tetragonal calcium cadmium oxide (CaCdO₂) (space group P4/mmm, #123), +1.2% biaxial strain in the (001) plane; LDA; energy relative to the unstrained cell 2.919 meV/atom; mean in-plane stress, positive in tension 3.128 GPa
rhombohedral Hf₃Si₃N₈ (space group R3, #146); LDA; computed band gap 2.70 eV
rhombohedral gold lead phosphide (Au₄PbP₁₀) (space group R3m, #160); PBEsol; density 7.157 g/cm³; mean distance to the nearest neighbour 2.288 Å; lattice constant a 7.542 Å; lattice constant c 18.44 Å; mean distance from the Au site to its first shell of neighbours 2.371 Å
hexagonal AlB₅P₆ (space group P6̄2m, #189), at 2 GPa; PBE+D3(BJ) (remark: doubtful); density of states within about 0.4 eV of the Fermi level 0.083 states/eV per atom
tetragonal W₂RuAl₅ intermetallic (space group P4/mmm, #123); AM05; density of states within about 0.2 eV of the Fermi level 0.557 states/eV per atom
tetragonal LiMnPO₄ (space group P4̄2₁m, #113); SevenNet-l3i5 (machine-learned potential) (remark: not the ground state); volume 13.3 Å³/atom [observed: LiMnPO4 (Pnma): volume = 10.81 Å³/atom (diffraction)]
wurtzite GaAs; PBE (remark: without LO-TO splitting); highest zone-center phonon 254 cm-1 [observed: GaAs (P63mc): highest zone-centre phonon = 267 cm⁻¹ (nanostructure, Raman scattering at room temperature)]
trigonal titanium nitride (Ti₂N) (space group P3̄m1, #164); PBEsol; density of states within about 0.2 eV of the Fermi level 1.079 states/eV per atom; mean Fermi velocity 2.080 10⁵ m/s; Drude plasma energy (mean over directions) 3.952 eV; Drude plasma energy (in the basal plane) 3.807 eV; Drude plasma energy (along c) 4.227 eV; resistivity times mean free path, ρλ (mean over directions) 7.699 10⁻¹⁶ Ω m²
LiBaGaF6 (space group P-31c); PET-MAD-S 1.6 (machine-learned potential); volume 14.5 Å³/atom
monoclinic HfTi₃Ge₂Si₆ (space group P2, #3), +1.5% biaxial strain in the (001) plane, other dimensions held; PBE; mean distance to the nearest neighbour 2.610 Å; shortest distance from Si to its first shell of neighbours 2.585 Å; longest distance from Si to its first shell of neighbours 3.373 Å
WMoS₂Te₂, sheet, +1% biaxial strain in its plane; vdW-DF-cx (remark: doubtful); hole mass (harmonic mean over directions) 1.392 m_e
TiNbRu4Al2 (space group P4/mmm), -1% biaxial strain in the (001) plane; PBEsol; volume 13.8 Å³/atom
cubic ZrO2 (space group Fm-3m), at 2 GPa; SevenNet-0 (machine-learned potential) (remark: without LO-TO splitting); highest zone-center phonon 558 cm-1 [observed: ZrO2 (monoclinic, P21/c) at ambient pressure: highest zone-centre phonon = 753 cm⁻¹ (powder, Raman spectroscopy)]
orthorhombic lead tin oxide (PbSn₃O₈) (space group Cmmm, #65); PBE; formation energy -1.40 eV/atom
Mn3Co3AsP2 (space group P-62m), +6.75% shear strain between [1-100] and [11-20]; r2SCAN (remark: doubtful: it includes the strain energy of another functional's geometry); energy relative to the unstrained cell 16.53 meV/atom
hexagonal cesium vanadium bromide (CsVBr₃) (space group P6₃/mmc, #194), +4.5% biaxial strain in the (10-10) plane, other dimensions held; PBE (remark: not the ground state); largest spin moment on one atom 3.176 μB [observed: unstrained CsVBr3 (CsNiCl3 type, P63/mmc): ordered moment = 1.8 μB (for V, extrapolated to 0 K, neutron diffraction)]
Li2TaSbO6 (space group R-3); PBE (remark: doubtful); lowest optical phonon at the zone centre (negative if imaginary) -89.76 cm⁻¹
trigonal cesium gold sulfide (Cs₄Au₆S₅) (space group P31m, #157), +1.5% biaxial strain in the (0001) plane; PBEsol+D3(BJ) (remark: doubtful: it relaxed to a cell whose proportions differ from the given one's by over 8%); hole mass (harmonic mean over directions) 1.524 m_e; energy relative to the unstrained cell 1.586 meV/atom; mean in-plane stress, positive in tension 0.611 GPa
BaIn2Te4, sheet; PBE0@PBE; ionization potential 6.39 eV
orthorhombic Fe₂Co₃Au₃ intermetallic (space group Pmmm, #47); PET-OMat-S (machine-learned potential) (remark: without LO-TO splitting); highest zone-center phonon 232 cm-1
rhombohedral titanium indium oxide (TiInO₃) (space group R3c, #161); r²SCAN+rVV10; density of states within about 0.2 eV of the Fermi level 0.583 states/eV per atom
rutile GeO₂ (space group P4₂/mnm, #136), -2% biaxial strain in the (001) plane; HSE06@PBE; computed band gap 3.16 eV [observed: unstrained GeO2 (rutile, P42/mnm): band gap = 4.68 eV (10 K, optical absorption)]
orthorhombic Mg₃CdN₂I₂ (space group Cmm2, #35), +1.6% uniaxial strain along [010]; PBEsol; longest distance from Mg to its first shell of neighbours 2.054 Å; mean transverse strain -0.408 %
trigonal SnGe₂SiO₈ (space group P3, #143), at 5 GPa; MACE-MPA-0 (machine-learned potential); volume 17.0 Å³/atom
cubic manganese platinum carbide (Mn₄Pt₂C) (space group Fd3̄m, #227); PBE; volume 13.2 Å³/atom
tetragonal lanthanum iron aluminum oxide (La₂FeAlO₆) (space group P4/mmm, #123); LAK (remark: doubtful); largest spin moment on one atom 2.479 μB
Li2PdIn (space group F-43m); vdW-DF2 (remark: without LO-TO splitting); highest zone-center phonon 337 cm-1
α-cristobalite SiO₂, -2% uniaxial strain along [001]; non-SCC DFTB (tight binding); volume 13.2 Å³/atom [observed: unstrained SiO2 (P41212): volume = 14.27 Å³/atom (diffraction)]
hexagonal LaH₂F (space group P6/mmm, #191), -1% uniaxial strain along [11-20]; PBEsol; lattice constant a 4.137 Å; lattice constant c 4.612 Å; density 3.911 g/cm³; mean distance to the nearest neighbour 2.335 Å; shortest distance from La to its first shell of neighbours 2.306 Å; longest distance from La to its first shell of neighbours 2.388 Å
zinc-blende CuI, -2% biaxial strain in the (111) plane; GFN1-xTB (tight binding); electron effective mass 0.16 m_e [observed: unstrained CuI (F-43m): electron mass = 0.3 m_e (from emission band temperature shift, exciton-electron collision emission)]
trigonal indium gallium aluminum arsenide (In₄GaAlAs₆) (space group P3m1, #156), +2.4% biaxial strain in the (0001) plane; LDA; energy relative to the unstrained cell 11.29 meV/atom; mean in-plane stress, positive in tension 2.856 GPa
In5AlP4As2 (space group P3m1), -2% biaxial strain in the (0001) plane; MACE-MPA-0 (machine-learned potential); volume 25.8 Å³/atom